Computed values

With SevenNet-l3i5 (machine-learned potential), we obtain for La4N2Se3 (Pnnm) a shear modulus (VRH average) of 27.00 GPa, a modulus of elasticity (Hill average) of 70.52 GPa, a VRH Poisson's ratio of 0.306, a v_L (polycrystal) of 4.099 km/s, a speed of sound (shear waves, polycrystal) of 2.167 km/s and a Debye characteristic temperature from elastic data of 242.4 K.

Calculations on Ta5Mo3 (R32) with PET-OMat-S (machine-learned potential) yield a shear modulus (VRH average) of 77.46 GPa, a modulus of elasticity (Hill average) of 207.0 GPa, a single-crystal elastic constant C11 of 311.0 GPa, a single-crystal elastic constant C12 of 152.9 GPa, a single-crystal elastic constant C13 of 172.7 GPa and a single-crystal elastic constant C33 of 278.1 GPa.

Calculations on InGaAlSb₃ (Imm2) with PET-OMat-S (machine-learned potential) yield a shear modulus (VRH average) of 23.06 GPa, a modulus of elasticity (Hill average) of 58.51 GPa, a VRH Poisson's ratio of 0.269, a Vickers hardness predicted by an empirical model of 3.482 GPa, a v_L (polycrystal) of 3.835 km/s and a speed of sound (shear waves, polycrystal) of 2.156 km/s.

Calculations on Ga₂PAs (P4̄m2) with DFT-PBE yield a shear modulus (VRH average) of 45.71 GPa, a modulus of elasticity (Hill average) of 112.2 GPa, a single-crystal elastic constant C11 of 138.0 GPa, a single-crystal elastic constant C12 of 21.68 GPa and a single-crystal elastic constant C13 of 46.89 GPa.

With DFT-PBEsol, we obtain for InGaAlAs₃ (P3m1) a shear modulus (VRH average) of 32.86 GPa, a modulus of elasticity (Hill average) of 84.12 GPa, a single-crystal elastic constant C11 of 110.7 GPa, a single-crystal elastic constant C12 of 45.28 GPa, a single-crystal elastic constant C13 of 31.99 GPa and a single-crystal elastic constant C33 of 133.5 GPa.

With PET-OMat-S (machine-learned potential), we obtain for Sn₂CdSeTe₂ (P2₁/m) a shear modulus (VRH average) of 12.89 GPa and a modulus of elasticity (Hill average) of 34.43 GPa.

With DFT-PBE, we obtain for ε-FeSi (P213) a shear modulus (VRH average) of 139.2 GPa, a modulus of elasticity (Hill average) of 344.7 GPa, a single-crystal elastic constant C11 of 382.2 GPa, a single-crystal elastic constant C12 of 138.3 GPa and a single-crystal elastic constant C44 of 152.0 GPa. When it is measured, the shear modulus is 116.5 GPa (ultrasonic interferometry with synchrotron X-rays), the Young's modulus is 312 GPa (polycrystal, 273 K, flexural resonance), the C11 is 346.3 GPa (single crystal, 6.5 K, ultrasonic pulse-echo), the C12 is 105.8 GPa (single crystal, 6.5 K, ultrasonic pulse-echo) and the C44 is 125.2 GPa (single crystal, 300 K).

With PET-MAD-S 1.6 (machine-learned potential), we obtain for AuIn₂Sn₂Sb (R3m) a shear modulus (VRH average) of 13.87 GPa, a modulus of elasticity (Hill average) of 38.18 GPa, a single-crystal elastic constant C11 of 64.57 GPa, a single-crystal elastic constant C12 of 39.38 GPa, a single-crystal elastic constant C13 of 43.68 GPa and a single-crystal elastic constant C33 of 88.67 GPa.